Calculated properties

- SrBaSiO4 (P2_12_12_1): HSE06 theoretical energy band gap 6.62 eV
- ThBe4N4 (P4/nbm): HSE06 theoretical energy band gap 3.96 eV
- LaCuOI2 (P21/m): HSE06 theoretical energy band gap 3.32 eV
- Cu4Dy4K2S9 (C2/m): DD-RSH-CAM (remark: 4f levels left out) theoretical energy band gap 2.32 eV
- ordered Zr2.875Ti0.125O3N2 (Pmm2): r²SCANh theoretical energy band gap 3.71 eV
- BiLaCaSrO6 (Pc): HSE06 theoretical energy band gap 3.91 eV
- Ge2B2O5 (C2/c): HSE06 theoretical energy band gap 4.44 eV
- Cd7Hg7GdLiTe8Se8 (P1): HSEsol theoretical energy band gap 0.66 eV
- ErOF (Pnma): r2SCAN (remark: 4f levels left out) theoretical energy band gap 6.24 eV
- Ga2InRbF8 (Pmmn): HSE06 theoretical energy band gap 4.31 eV
- ordered Ge0.2Si0.8 (R3m): HSE06+D3 theoretical energy band gap 1.02 eV; vs measured: Ge0.2Si0.8 (alloy, amorphous): optical gap 1.62 eV (film, hydrogenated (a-Si1-xGex:H), glow discharge)
- HfY13Ge7Se7 (R3): HSE06 theoretical energy band gap 0.00 eV
- CdSrB2O5 (P2_1/c): HSE06 theoretical energy band gap 4.80 eV
- Mo3O8 (Cmmm): HSE06 theoretical energy band gap 0.00 eV
- orthorhombic ZnSiN2 (Pna21), start: r²SCAN: GW (G0W0 from r²SCAN) theoretical energy band gap 5.20 eV
- KNa7(C2O4)4 (P1): HSE06 theoretical energy band gap 5.03 eV
- OsHf16Zn15O48 (R3): HSE06 theoretical energy band gap 3.02 eV
- ordered NaIn0.5Ga0.5Ge2N4 (P1): HSE06 theoretical energy band gap 2.88 eV
- MoTi2Zr4PaSe16 (C2/m): r²SCAN+rVV10 theoretical energy band gap 0.56 eV
- AlZn8Mg3Te12 (P1): HSEsol theoretical energy band gap 1.15 eV
- InLiO2 (R-3m): r²SCAN+rVV10 theoretical energy band gap 3.04 eV; vs measured: InLiO2 (tetragonal, I41/amd): band gap 4.0 eV (powder, UV-vis diffuse reflectance)
- Sc8C3O5 (P4_132): r2SCAN theoretical energy band gap 0.00 eV
- Ca2PaN3 (C2/m): HSE06 theoretical energy band gap 2.83 eV
- Tl9GaTi3O12 (P21): HSE06 theoretical energy band gap 2.65 eV